At the GGA-PBEsol level, LaTiP2 [R-3m] shows a mean atomic volume of 19.9 Å3/atom. At the r²SCAN level, PdTi$_{2}$W [Immm, orthorhombic] shows a mean atomic volume of 15.5 Å3/atom. At the PET-OMAD-S (machine-learned potential) level, InN (indium(III) nitride) ((10$\bar{1}$0) plane strained biaxially by -1.5%) shows a mean atomic volume of 15.3 Å3/atom. Measurements on unstrained InN (P63mc) find a volume of 15.39 Å³/atom (diffraction). At the optB88-vdW level, Cd$_{2}$HfO$_{6}$Sn [R3, rhombohedral] shows a mean atomic volume of 12.8 Å3/atom. At the GGA-PBEsol level, HfN$_{4}$Ta$_{4}$Zr$_{3}$ [I4mm, tetragonal] shows a mean atomic volume of 14.1 Å3/atom. At the GGA-PBEsol level, GeNaP [R3m, rhombohedral] shows a mean atomic volume of 21.5 Å3/atom. According to r²SCAN+SOC, TiIr [Cmmm] has a mean atomic volume of 14.8 Å3/atom. In the lab, TiIr (P4/mmm) shows a volume of 15.21 Å³/atom (diffraction). At the GGA-PBEsol level, VWSi2C4 [P3m1] shows a mean atomic volume of 11.0 Å3/atom. At the r²SCAN level, KCsAl2Si2 [P4mm] shows a mean atomic volume of 28.3 Å3/atom. At the optPBE-vdW level, CrCuTe4 [P2/m] shows a mean atomic volume of 27.1 Å3/atom. According to LDA, Al$_{2}$CdN$_{4}$Si [I$\bar{4}$2m, tetragonal] (at p = 10 GPa) has a mean atomic volume of 10.4 Å3/atom. At the PBEsol+U+D3(BJ)+SOC level, MgZn3Se2Te2 [P3m1] (at 2 GPa) shows a mean atomic volume of 24.6 Å3/atom. According to SevenNet-0+D3(BJ) (machine-learned potential), Li6PO5Cl [F-43m] has a mean atomic volume of 10.6 Å3/atom. According to LDA, CuGaSSe [I2$_{1}$2$_{1}$2$_{1}$, orthorhombic] has a mean atomic volume of 19.4 Å3/atom. According to LDA, Mg$_{4}$PdTl [I422, tetragonal] has a mean atomic volume of 20.3 Å3/atom. According to PET-MAD-S 1.6 (machine-learned potential), IrRu$_{7}$ [Cmm2, orthorhombic] has a mean atomic volume of 13.6 Å3/atom.